DFT results

MnVAsP (P3m1) (at 6 GPa) was studied in PBEsol, where its a equals 3.135 Å, its c-axis lattice parameter equals 6.108 Å, its ρ equals 6.762 g/cm3, its average nearest-neighbor distance equals 2.321 Å, its smallest first-neighbour distance of vanadium equals 2.362 Å and its distance from vanadium to the furthest atom in its first coordination sphere equals 2.459 Å.
Ge₆Sn₂Se₇Te (Pm) (-1.5% biaxial strain in the (001) plane) was studied in r2SCAN, where its a equals 9.808 Å, its unit-cell edge length b equals 3.968 Å, its c-axis lattice parameter equals 11.18 Å, its ρ equals 5.545 g/cm3, its average nearest-neighbor distance equals 2.634 Å and its smallest first-neighbour distance of selenium equals 2.544 Å.
TiBiFe₂O₆ (R3) (+1.5% biaxial strain in the (0001) plane) was studied in PBEsol, where its a equals 5.349 Å, its c-axis lattice parameter equals 13.80 Å, its ρ equals 6.770 g/cm3, its average nearest-neighbor distance equals 1.996 Å, its smallest first-neighbour distance of bismuth equals 2.290 Å and its distance from bismuth to the furthest atom in its first coordination sphere equals 2.455 Å.
SnGe6Si (R3m) (-1% biaxial strain in the (11-20) plane) was studied in PBEsol, where its a equals 4.048 Å, its c-axis lattice parameter equals 39.48 Å, its ρ equals 5.141 g/cm3, its average nearest-neighbor distance equals 2.439 Å, its smallest first-neighbour distance of tin equals 2.522 Å and its distance from tin to the furthest atom in its first coordination sphere equals 2.622 Å.
Within PBE, ZnSiPAs (R3m) (-3% biaxial strain in the (0001) plane) is found to have an a of 3.786 Å, a c-axis lattice parameter of 19.42 Å, a ρ of 4.119 g/cm3, an average nearest-neighbor distance of 2.330 Å, a smallest first-neighbour distance of arsenic of 2.301 Å and a distance from arsenic to the furthest atom in its first coordination sphere of 2.353 Å.
Within rVV10, CuH₄CoO₄ (P-1) is found to have an a of 3.302 Å, a unit-cell edge length b of 4.613 Å, a c-axis lattice parameter of 5.499 Å, a ρ of 3.817 g/cm3 and an average nearest-neighbor distance of 1.188 Å.
Ag₂TaNbO₆ (R3) (+3% biaxial strain in the (0001) plane) was studied in PBEsol, where its a equals 5.644 Å, its c-axis lattice parameter equals 13.38 Å, its ρ equals 7.903 g/cm3, its average nearest-neighbor distance equals 2.040 Å, its smallest first-neighbour distance of niobium equals 1.927 Å and its distance from niobium to the furthest atom in its first coordination sphere equals 2.088 Å.
TiCoNiSi₆ (P3m1) (at 5 GPa) was studied in PBE, where its a equals 3.650 Å, its c-axis lattice parameter equals 10.75 Å, its ρ equals 4.473 g/cm3, its average nearest-neighbor distance equals 2.315 Å, its smallest first-neighbour distance of titanium equals 2.577 Å and its distance from titanium to the furthest atom in its first coordination sphere equals 2.809 Å.
In experiments on unstrained Pt2Si (I4/mmm), the density is 16.268 g/cm³ (X-ray). In experiments on unstrained Pt2Si (I4/mmm), a = 3.948, c = 5.963 Å (diffraction). Within PBEsol, Pt2Si (I4/mmm) (+1.2% biaxial strain in the (110) plane) is found to have an a of 3.939 Å, a c-axis lattice parameter of 6.022 Å, a ρ of 14.87 g/cm3, an average nearest-neighbor distance of 2.479 Å, a smallest first-neighbour distance of platinum of 2.479 Å and a distance from platinum to the furthest atom in its first coordination sphere of 3.011 Å.
GaAlP₂ (R3m) (+1.2% biaxial strain in the (0001) plane) was studied in PBEsol, where its a equals 3.903 Å, its c-axis lattice parameter equals 18.78 Å, its ρ equals 3.189 g/cm3, its average nearest-neighbor distance equals 2.365 Å, its smallest first-neighbour distance of gallium equals 2.363 Å and its distance from gallium to the furthest atom in its first coordination sphere equals 2.381 Å.
InGa₃Al₂N₆ (Cm) was studied in r2SCAN, where its a equals 11.85 Å, its unit-cell edge length b equals 3.208 Å, its c-axis lattice parameter equals 7.644 Å, its ρ equals 5.468 g/cm3, its average nearest-neighbor distance equals 1.932 Å and its β angle of the conventional unit cell equals 105.0 degrees.
Within r2SCAN, MgZnO₂ (P-3m1) is found to have an a of 2.996 Å, a c-axis lattice parameter of 14.68 Å, a ρ of 5.312 g/cm3 and an average nearest-neighbor distance of 2.113 Å.
BiSbSTe2 (R3m) (+1.2% biaxial strain in the (0001) plane) was studied in PBE+D3(BJ), where its a equals 4.247 Å, its c-axis lattice parameter equals 28.53 Å, its ρ equals 6.907 g/cm3, its average nearest-neighbor distance equals 2.938 Å, its smallest first-neighbour distance of bismuth equals 3.035 Å and its distance from bismuth to the furthest atom in its first coordination sphere equals 3.286 Å.
Within PBE+D3(BJ), HfSnSSe3 (P3m1) (at 1.5 GPa) is found to have an a of 3.709 Å, a c-axis lattice parameter of 11.68 Å, a ρ of 6.759 g/cm3, an average nearest-neighbor distance of 2.642 Å, a smallest first-neighbour distance of selenium of 2.659 Å and a distance from selenium to the furthest atom in its first coordination sphere of 2.684 Å.
MgMnSe₂ (P-4m2) (at 1 GPa) was studied in PBE, where its a equals 4.147 Å, its c-axis lattice parameter equals 5.870 Å, its ρ equals 3.901 g/cm3, its average nearest-neighbor distance equals 2.525 Å, its smallest first-neighbour distance of selenium equals 2.510 Å and its distance from selenium to the furthest atom in its first coordination sphere equals 2.572 Å.
Within PBEsol, CrFeB8 (P2/m) is found to have an a of 4.577 Å, a unit-cell edge length b of 2.921 Å, a c-axis lattice parameter of 5.346 Å, a ρ of 4.515 g/cm3, an average nearest-neighbor distance of 1.772 Å and a β angle of the conventional unit cell of 90.31 degrees.